Zr4RhGa (I422), (100) surface, 6.6 Å film / r2SCAN / work function: 3.40 eV
Ga2Sn2Bi(100) (No. 139), 7.7 Å film / PBEsol / surface energy: 0.48 J/m²
Nb3S4 (No. 164), antimony replacing niobium (site 1 of 2), 1 in 12 / LDA / density of states within about 0.4 eV of the Fermi level: 0.387 states/eV per atom
Nb4AlSiC2 (P-6m2), (11-20) surface, 4.7 Å film / PBEsol / surface energy: 2.72 J/m²
Ag3TeSe4 (Pmn21), (010) surface, 14.5 Å film / r²SCAN+SOC / density of states within about 0.2 eV of the Fermi level: 0.523 states/eV per atom
stishovite (SiO2) (No. 136), (100) face, 8.4 Å film / MVS / calculated band gap: 6.10 eV [measured: bulk SiO2 (P42/mnm): optical gap = 8.75 eV (single crystal, 290 K, optical absorption threshold)]
Mn3Fe4 (No. 139) / MEAM (force field) / shear modulus (Hill average): 68.83 GPa / Young's modulus (Hill average): 179.2 GPa / elastic constant C11: 202.9 GPa / elastic constant C12: 127.3 GPa / elastic constant C13: 120.6 GPa / elastic constant C33: 214.1 GPa
kotoite-type Co3B2O6, indium replacing cobalt (site 2 of 2), 1 in 12 / PBEsol (remark: not the ground state) / net spin moment of the cell: 32 μB / largest spin moment on one atom: 2.553 μB
ZrNbNiP (No. 11) / PBEsol / density of states within about 0.4 eV of the Fermi level: 0.737 states/eV per atom
Cs3Ag2Cl3Br2 (I4/mmm), (100) surface, 5.1 Å film / BEEF-vdW (remark: doubtful: it includes the strain energy of another functional's geometry) / surface energy: 0.15 J/m²
GaAl5PAs5 (No. 146), neutral arsenic vacancy (site 1 of 3), 24-atom cell / LDA (remark: doubtful) / net spin moment of the cell: 0.000 μB / largest spin moment on one atom: 0.000 μB
LaY2RhPd2Sn3 (Amm2), (010) surface, 19.4 Å film / HSE03 (remark: doubtful: it includes the strain energy of another functional's geometry) / surface energy: 1.24 J/m²
KGeTaS5 (No. 2), hafnium replacing tantalum, 1 in 6 / PBEsol / substitution energy: -0.53 eV
Li2NiO2 (No. 164) / HSE06 / lattice constant a: 3.087 Å / lattice constant c: 5.024 Å / density: 4.188 g/cm³ / mean distance to the nearest neighbour: 1.938 Å / shortest distance between two atoms: 1.889 Å [measured: a = 3.095, c = 5.07 Å (powder neutron diffraction)]
SnPb3Se4 (Cm) / HSE06 (remark: doubtful: it includes the strain energy of another functional's geometry) / energy of mixing from SnSe and PbSe in the Pnma structure: 1.213 meV/atom
B4P3N (No. 44) / LDA / mean electron mass: 0.38 electron masses
Hf3VSe6Te2 (Pm), sheet, 1 layer / r²SCAN+D3(BJ) / calculated band gap: 0.00 eV
CoPt5(10-10) (No. 189), 4.1 Å film / HISS / net moment: 0.93 μB per atom
FrCoF3 (No. 194) / HSE12s / calculated widest gap near the Fermi level: 5.420 eV / calculated gap between filled and empty levels: 5.420 eV / largest spin moment on one atom: 2.792 μB
SnHgS2(11-20) (No. 164), 5.4 Å film / r2SCAN / electron affinity: 4.48 eV
ZrNbRu2 (Fm-3m), neutral Zr-on-Ru antisite, 32-atom cell / PBEsol / density of states within about 0.4 eV of the Fermi level: 0.784 states/eV per atom
ordered Ga0.25Al0.75As (No. 25), beryllium replacing aluminum (site 1 of 2), 1 in 12 / r2SCAN / lattice constant a: 3.991 Å / lattice constant b: 7.982 Å / lattice constant c: 5.644 Å / mean distance from the doped site to its 4 nearest neighbours: 2.291 Å / change in volume per atom: -1.657 %
YWC2 (Pnma) / WC / calculated band gap: 0.00 eV
A-type Y2O3 (No. 164), tungsten replacing yttrium, 1 in 18 / LDA (VWN) / net spin moment of the cell: 3 μB / largest spin moment on one atom: 1.588 μB